r2SCAN+D3(BJ) predicts that As2OSe2 (P21) has a volume of 22.0 Å³/atom.
MS-B86bl predicts that VTaZr₂N₄ (#156) has a volume of 10.8 Å³/atom.
rev-vdW-DF2 predicts that Hf2Zr2S3Se5 (P3m1) (+1.5% biaxial strain in the (0001) plane) has a volume of 24.4 Å³/atom.
HSE06 predicts that Ni4AgAl5 (P4/mmm) has a volume of 12.7 Å³/atom.
r2SCAN+SOC gives Ag2CdGeSe2Te2 (C2) a volume of 29.2 Å³/atom.
PBEsol predicts that Mo₃TaNb₂ (#99) has a volume of 16.3 Å³/atom.
vdW-DF-cx predicts that BiIn₂LiS₂ (#119) has a volume of 27.5 Å³/atom.
In the lab, unstrained TiCo3 (Pm-3m) shows a volume of 11.80 Å³/atom (diffraction). r²SCAN gives L12 TiCo3 (Pm-3m) (-3.6% biaxial strain in the (111) plane) (remark: doubtful) a volume of 10.9 Å³/atom.
r²SCAN predicts that AlIrOsTi (#216) has a volume of 14.1 Å³/atom.
LDA gives RhMg₂ (#15) a volume of 15.8 Å³/atom.
r²SCAN predicts that Hg₃SSe₂ (#156) (pressure: 8 GPa) has a volume of 25.3 Å³/atom.
In the lab, unstrained AlCu2Ti (Fm-3m) shows a volume of 13.66 Å³/atom (diffraction). HISS predicts that AlCu₂Ti (#225) (+2% equibiaxial strain in (110)) has a volume of 13.8 Å³/atom.
rVV10 gives ZnMgSr₂ (#99) (remark: doubtful: it relaxed to a cell whose proportions differ from the given one's by over 8%) a volume of 33.6 Å³/atom.
PBEsol gives B2Al4P5As (P3m1) (-0.75% biaxial strain in the (0001) plane) a volume of 17.6 Å³/atom.
r2SCAN+SOC predicts that TaPd6Sb (P4/mmm) has a volume of 15.8 Å³/atom.
PET-OMat-S (machine-learned potential) predicts that AlGa₃PAs₃ (#25) (uniaxial strain ε = +0.75% along [010]) has a volume of 23.1 Å³/atom.
HSE06 gives GaAuNi₂ (#123) a volume of 13.0 Å³/atom.
mBEEF gives SnTiO₄ (#119) (+1.5% equibiaxial strain in (001)) a volume of 12.8 Å³/atom.
PET-MAD-S 1.6 (machine-learned potential) gives CuCd₂Ti₆ (#69) a volume of 17.1 Å³/atom.
Measurements on unstrained CaGe2O5 (P1) find a volume of 11.28 Å³/atom (diffraction). r²SCAN predicts that monoclinic CaGe₂O₅ (+2% equibiaxial strain in (001)) has a volume of 11.7 Å³/atom.
r²SCAN gives GeSi₃ (#9) (uniaxial strain ε = -3% along [100]) a volume of 18.6 Å³/atom.
r²SCAN gives Na₂KP (#225) a volume of 23.0 Å³/atom.
HSE06 gives HfLaN₂ (#166) a volume of 14.2 Å³/atom.
HSE06 gives GaFeGe (#129) a volume of 14.1 Å³/atom.